Computed values

Crystal & Space group & System & experiment & Method & Remark & V/N [Å³ per atom] \\
\hline
HfSn2S5Se & Cm & -4.5% uniaxial strain along [001] & - & optB88-vdW & - & 23.6 \\
Ti$_4$PN$_2$S & P$\bar{6}$m2, #187 & - & - & BEEF-vdW & - & 12.3 \\
1T-VSe$_2$ & P$\bar{3}$m1, #164 & +2% uniaxial strain parallel to [0001] & - & DFT (LDA) & doubtful & 18.4 \\
SnSiGe$_2$ & Pmm2, #25 & -1.6% uniaxial strain parallel to [100] & - & SCAN+rVV10 & - & 24.3 \\
LiMgAuSe2 & Pccm & - & - & SevenNet-l3i5 (machine-learned potential) & - & 23.0 \\
In$_2$CS & P$\bar{4}$m2, #115 & - & - & DFT-PBEsol & - & 20.5 \\
BaPbC4N4S4 & C2 & - & - & DFT (r2SCAN) & - & 20.4 \\
HfGeO4 & I41/amd & - & HfGeO4 (I41/a): volume = 10.34 Å³/atom (diffraction) & DFT (r2SCAN) & - & 11.6 \\